First-principles data

When HfPt5Si (P4/mmm) is calculated with PBEsol, the volume per atom is 15.6 Å³ per atom.
We ran r2SCAN on ScNaS2 (Fd-3m) and found that its volume per atom is 19.9 Å³ per atom.
When BiGeSbO6 (P312) is calculated with HSE06, the volume per atom is 12.7 Å³ per atom.
When Pt4HgS5 (C2/c) is calculated with r2SCAN+rVV10, the volume per atom is 19.1 Å³ per atom.
When Be4NaP3 (P4/mmm) is calculated with r2SCAN+rVV10, the volume per atom is 14.6 Å³ per atom.
We ran PBEsol on Al2OsTc (P4/mmm) and found that its volume per atom is 13.7 Å³ per atom.
When SnTiO3 (P-31m) is calculated with r2SCAN+rVV10, the volume per atom is 19.9 Å³ per atom.
We ran r2SCAN on Rh4Ni2Nb3B6 (P1) and found that its volume per atom is 10.7 Å³ per atom.
We ran r2SCAN on OsCaBaH6 (F-43m) and found that its volume per atom is 12.7 Å³ per atom.
We ran r2SCAN on SbAsF6 (Fdd2) and found that its volume per atom is 16.8 Å³ per atom.
When Lu2HBr2 (R-3m) is calculated with r2SCAN+rVV10, the volume per atom is 22.1 Å³ per atom.
We ran r2SCAN on Li3TmZn5 (P-3m1) and found that its volume per atom is 15.8 Å³ per atom.
We ran r2SCAN+rVV10 on GaPBr4Cl4 (I-4) and found that its volume per atom is 31.3 Å³ per atom.
When LiP2 (P2/m) is calculated with r2SCAN, the volume per atom is 19.2 Å³ per atom.
When KHgBi (P4/nmm) is calculated with r2SCAN+rVV10, the volume per atom is 33.4 Å³ per atom.
We ran r2SCAN on sodium hydride (P63/mmc) and found that its volume per atom is 13.7 Å³ per atom. When NaH (Fm-3m) is measured, the volume is 14.53 Å³/atom (diffraction).
We ran r2SCAN on Rh2MnSc (Fm-3m) and found that its volume per atom is 15.2 Å³ per atom.
When MgCN2 (R-3m) is calculated with r2SCAN, the volume per atom is 10.9 Å³ per atom.
We ran r2SCAN+rVV10 on ordered LiSn0.5Ge0.5S2 (I-42m) and found that its volume per atom is 20.1 Å³ per atom.
We ran r2SCAN on SnHfO3 (R3m) and found that its volume per atom is 14.4 Å³ per atom.
We ran r2SCAN on PdTe5 (P-3m1) and found that its volume per atom is 28.7 Å³ per atom.
When TlMgF3 (Pm-3m) is calculated with r2SCAN+rVV10, the volume per atom is 13.4 Å³ per atom.
When K2TiO3 (Cmcm) is calculated with HSE06, the volume per atom is 16.0 Å³ per atom.
When CdRhSb (F-43m) is calculated with PBEsol, the volume per atom is 20.4 Å³ per atom.
We ran optB86b-vdW on strontium dihydroxide (Pnma) and found that its volume per atom is 11.6 Å³ per atom.
When TlAsTe2 (R-3m) is calculated with r2SCAN, the volume per atom is 31.0 Å³ per atom.
We ran r2SCAN+rVV10 on Pd2Ba2I (P63/mmc) and found that its volume per atom is 33.5 Å³ per atom.
We ran r2SCAN on FeReB (Pnma) (NM calculation) and found that its volume per atom is 9.8 Å³ per atom.
When hafnium oxide sulfate (Cmcm) is calculated with r2SCAN+D4, the volume per atom is 16.1 Å³ per atom.
When MoHfO4 (C2/m) (NM calculation) is calculated with r2SCAN+rVV10, the volume per atom is 11.3 Å³ per atom.
We ran r2SCAN+rVV10 on MgBi2I2 (P-3m1) and found that its volume per atom is 36.9 Å³ per atom.
We ran r2SCAN+D4 on Al2CF2 (R3m) and found that its volume per atom is 11.8 Å³ per atom.